* Si6CSn4Ge [P1], (010) in-plane biaxial strain of -1%: LDA density of states within about 0.4 eV of the Fermi level 0.083 states/eV per atom, energy relative to the unstrained cell 2.405 meV/atom, mean in-plane stress, positive in tension -1.814 GPa
* C3H20Cl2N2O5Pt [P-1], under 0.5 GPa pressure: LDA volume 7.7 Å³ per atom; vs observed: C3H20Cl2N2O5Pt (P-1) at ambient pressure: volume 9.32 Å³/atom (150 K, diffraction)
* Sc3TiAl2O9 (scandium titanium aluminum oxide) [P-3m1]: GGA-PBEsol volume 10.2 Å³ per atom
* Ca3MgZn2N2Bi2 [Pm]: PET-OMat-S (machine-learned potential) (remark: doubtful: it relaxed to a cell whose proportions differ from the given one's by over 8%) bulk modulus 41 GPa
* C2N4O4S3 [C2/c], under 3 GPa pressure: rVV10 (remark: doubtful) electron effective mass 2.40 electron masses
* C12H30I4N2 [C2/m], under 3 GPa pressure: GGA-PBEsol (remark: doubtful: the cell isn't fully relaxed; without LO-TO splitting) highest zone-center phonon 3088 cm⁻¹; vs observed: C12H30I4N2 (C2/m) at ambient pressure: highest zone-centre phonon 3011 cm⁻¹ (ATR infrared)
* UCu2Si2 (uranium copper silicide) [P4/nmm]: PET-OMat-S (machine-learned potential) (remark: without LO-TO splitting) highest zone-center phonon 362 cm⁻¹
* CO2 [Pbcn], under 1.5 GPa pressure: vdW-DF3-opt2 lowest optical phonon at the zone centre (negative if imaginary) -34.02 cm⁻¹
* Co2NiPt2 [R3m]: GGA-PBEsol volume 12.6 Å³ per atom
* Cd5Zn2S6Se [R3m]: GGA-PBEsol formation energy -0.64 eV per atom
* intermetallic Ti2MnIn [P4/mmm], under 2 GPa pressure: r²SCAN computed band gap 0.00 eV
* intermetallic Pd3Cu2 [R-3m]: PET-OMAD-S (machine-learned potential) formation energy -0.03 eV per atom
* Li2MgBr4 (lithium magnesium bromide) [Cmmm], +1.6% [010] uniaxial strain: HSE06 computed smallest direct gap 5.825 eV, energy relative to the unstrained cell 0.467 meV/atom, uniaxial stress, positive in tension 0.394 GPa
* Na6Bi2SC4O16 [Fd-3]: revM06 computed band gap 0.74 eV
* KBaAs (potassium barium arsenide) [F-43m]: SOGGA shear modulus (Hill average) 11.28 GPa, Young's modulus (Hill average) 29.32 GPa, elastic constant C11 45.28 GPa, elastic constant C12 13.99 GPa, elastic constant C44 9.03 GPa
* Sr2SeI2 [R-3m]: PBEsol+D3(BJ) elastic constant C13 15.42 GPa, elastic constant C33 35.62 GPa, elastic constant C44 12.69 GPa, Poisson's ratio (Hill average) 0.268